First-principles data

[PBEsol, at 300 K with vibrations] BGeLiO₄ [No. 82]: PBEsol volume at 300 K including vibrational effects = 10.19 Å^3/atom [experiment: volume = 9.99 Å³/atom (diffraction)]
[PBEsol, at 300 K with vibrations] F₆NaRbSi [No. 216]: PBEsol volume at 300 K including vibrational effects = 15.37 Å^3/atom
[PBEsol, at 300 K with vibrations] N₂OU₂Yb [No. 139]: PBEsol volume at 300 K including vibrational effects = 13.73 Å^3/atom
[PBEsol, at 300 K with vibrations] EuHf₃LaN₅ [No. 160]: PBEsol volume at 300 K including vibrational effects = 13.26 Å^3/atom
[PBEsol, at 300 K with vibrations] Hf₅O₁₃Sc₂ [No. 1]: PBEsol volume at 300 K including vibrational effects = 11.29 Å^3/atom
[PBEsol, at 300 K with vibrations] Th3NbInSn4 [Cmcm]: PBEsol volume at 300 K including vibrational effects = 25.99 Å^3/atom
[PBEsol, at 300 K with vibrations] AcO₄Ta [No. 15]: PBEsol volume at 300 K including vibrational effects = 14.65 Å^3/atom
[PBEsol, at 300 K with vibrations] CsF₆GeRb [No. 156]: PBEsol volume at 300 K including vibrational effects = 17.99 Å^3/atom
[PBEsol, at 300 K with vibrations] B₂KO₆Sb [No. 9]: PBEsol volume at 300 K including vibrational effects = 12.64 Å^3/atom [experiment: volume = 12.15 Å³/atom (293 K, diffraction)]
[PBEsol, at 300 K with vibrations] BeIrLu [No. 194]: PBEsol volume at 300 K including vibrational effects = 16.38 Å^3/atom
[PBEsol, at 300 K with vibrations] AlCuN₃P [No. 20]: PBEsol volume at 300 K including vibrational effects = 9.87 Å^3/atom
[PBEsol, at 300 K with vibrations] double perovskite Ba₂INaO₆: PBEsol volume at 300 K including vibrational effects = 14.67 Å^3/atom